{"formula": "FeCrBr4", "sg": "Fdd2", "xc": "r2SCAN+U+rVV10", "volume per atom [Å3/atom]": 25.6}
{"formula": "ferroelectric cesium dihydrogen arsenate", "lab value": "volume 15.72 Å³/atom (diffraction)", "xc": "PBE", "volume per atom [Å3/atom]": 16.9}
{"formula": "trigonal ordered Ba0.75Sr0.25Al2O4", "sg": "P312", "xc": "r2SCAN", "volume per atom [Å3/atom]": 14.7}
{"formula": "MgNiCuSb", "sg": "F-43m", "xc": "r2SCAN", "volume per atom [Å3/atom]": 15.2}
{"formula": "orthorhombic scandium oxyfluoride (ScOF)", "sg": "Pbcm", "lab value": "ScOF (P21/c): volume 11.46 Å³/atom (diffraction)", "xc": "HSE06", "volume per atom [Å3/atom]": 11.5}
{"formula": "Cr(OH)S", "sg": "I41md", "xc": "PBE", "volume per atom [Å3/atom]": 12.5}
{"formula": "orthorhombic YSeBr", "sg": "Pmmn", "xc": "r2SCAN+rVV10", "volume per atom [Å3/atom]": 30.6}
{"formula": "orthorhombic K2NaInSb2", "sg": "Ibam", "xc": "PBE", "volume per atom [Å3/atom]": 35.5}
{"formula": "CdCl2-type nickel iodide", "xc": "r2SCAN+rVV10", "volume per atom [Å3/atom]": 29.2}
{"formula": "orthorhombic Au2ThF6", "sg": "Ibam", "xc": "r2SCAN+rVV10", "volume per atom [Å3/atom]": 18.3}
{"formula": "tetragonal KNdTe4", "sg": "P4/nbm", "lab value": "volume 34.78 Å³/atom (diffraction)", "xc": "r2SCAN+rVV10", "volume per atom [Å3/atom]": 34.8}
{"formula": "tetragonal Tl4CrMoCl8", "sg": "P4mm", "xc": "r2SCAN+U+rVV10", "volume per atom [Å3/atom]": 28.5}
{"formula": "Y2CBr", "sg": "I41/amd", "xc": "r2SCAN", "volume per atom [Å3/atom]": 20.6}
{"formula": "tetragonal Y2RhAgBi2", "sg": "I-42d", "xc": "r2SCAN+rVV10", "volume per atom [Å3/atom]": 25.0}
{"formula": "trigonal TiSeI", "sg": "P3m1", "xc": "r2SCAN+rVV10", "volume per atom [Å3/atom]": 26.5}
{"formula": "defect chalcopyrite mercury gallium selenide", "xc": "r2SCAN", "volume per atom [Å3/atom]": 26.1}
{"formula": "hafnium tin carbide MAX phase", "xc": "r2SCAN", "volume per atom [Å3/atom]": 17.3}
{"formula": "rhombohedral PdGeI6", "sg": "R3", "xc": "rev-vdW-DF2", "volume per atom [Å3/atom]": 34.5}
{"formula": "hexagonal LiCaN2", "sg": "P6_3/mmc", "xc": "PBE", "volume per atom [Å3/atom]": 11.6}
{"formula": "cubic silver bromide (AgBr)", "sg": "F-43m", "lab value": "AgBr (Fm-3m): volume 24.07 Å³/atom (diffraction)", "xc": "HSEsol", "volume per atom [Å3/atom]": 29.4}
{"formula": "Sm2FeMoO6", "sg": "P21/c", "xc": "HSE06", "volume per atom [Å3/atom]": 12.1}
{"formula": "orthorhombic Ca2Sc2S5", "sg": "Cmcm", "xc": "r2SCAN+rVV10", "volume per atom [Å3/atom]": 21.3}
{"formula": "CsH4IF4", "sg": "R3", "xc": "PBE", "volume per atom [Å3/atom]": 23.7}
{"formula": "trigonal Pb(BF4)2", "sg": "P-3m1", "xc": "r2SCAN+rVV10", "volume per atom [Å3/atom]": 13.3}